C14H12Cl6Si2 in P-1, +1.5% biaxial strain in the (001) plane; B3LYP; calculated E_g: 5.60 eV
SrVCoP2 in I-4m2; r²SCAN; calculated E_g: 0.00 eV
InGaAlN₃ in Pmm2, Pmm2 configuration, 20% heteroatomic pairs; mBEEF; calculated E_g: 1.24 eV
LiNbPt₂ in P4/mmm, (001)-plane biaxial strain: -1%; r²SCAN; calculated E_g: 0.00 eV
C₆H₆In₂F₂O₄ in P1̄, 1 GPa; HSE06+D3; calculated E_g: 4.38 eV
orthorhombic BaSi₂ in Pnma, (010)-plane biaxial strain: +0.75%; GGA-PBEsol; calculated E_g: 0.66 eV; vs expt.: unstrained BaSi2 (orthorhombic BaSi2 type, Pnma): band gap 1.3 eV (300 K, indirect)
LiTiCoSn in F-43m; DD-r2SCANH; calculated E_g: 1.39 eV
CaS2C2O6F6 in R-3, -2.4% biaxial strain in the (0001) plane; PBEsol+D3; calculated E_g: 7.09 eV
K₃TeO₃F₃ in R3; HSE; calculated E_g: 4.66 eV
Mg₂GeO₄ in I4̄2d, (001)-plane biaxial strain: -3%; optB88-vdW; calculated E_g: 3.37 eV; vs expt.: Mg2GeO4 (spinel, Fd-3m): optical gap 5.1 eV (film, spectroscopic ellipsometry)
CaFeIrGe₂ in F222, I4̄m2 ordering; HSE; calculated E_g: 0.00 eV
Hg₂Be₃SSe₄ in R3m; HSE; calculated E_g: 1.04 eV
Cu₂ZnGeSe₄ in Pmn2₁; rVV10; calculated E_g: 0.00 eV; vs expt.: Cu2ZnGeSe4 (phase not stated): band gap 1.63 eV (direct)
Al₃BAs₃Sb in Amm2, under uniaxial strain of -1% in the [001] direction; r2SCANh; calculated E_g: 1.49 eV
BAl₃N₂As₂ in Cmm2; HSE; calculated E_g: 0.00 eV
BaMn₂F₆ in P3̄1m, UUD spin structure; r²SCAN; calculated E_g: 3.20 eV
FePt₅ in C2/m, (100)-plane biaxial strain: -2%; GGA-PBEsol; calculated E_g: 0.00 eV
InBiTe in Pnma; HSE; calculated E_g: 0.69 eV
C₁₁H₁₇NO₃ in P1, +1.5% [001] uniaxial strain, lateral dimensions fixed; DD-r2SCANH; calculated E_g: 7.82 eV
Pd₃Co₂AgIn₂ in R3m; HISS; calculated E_g: 0.00 eV
Ga₂TeSe in P6₃mc, (0001) biaxial strain, ε_∥ = +1.6%, ε_⊥ = 0; HSE06@PBE; calculated E_g: 0.79 eV; vs expt.: GaTe0.5Se0.5 (alloy, monoclinic, C2/m): band gap 1.8 eV (nanostructure, photoluminescence)
Re₂IrNi₃Ga₂ in P4̄m2; BEEF-vdW; calculated E_g: 0.00 eV
Hg₃ZnS₄ in Amm2; HSE; calculated E_g: 0.95 eV
Al₃P₂As in P3m1, 1 GPa; B3PW91; calculated E_g: 2.50 eV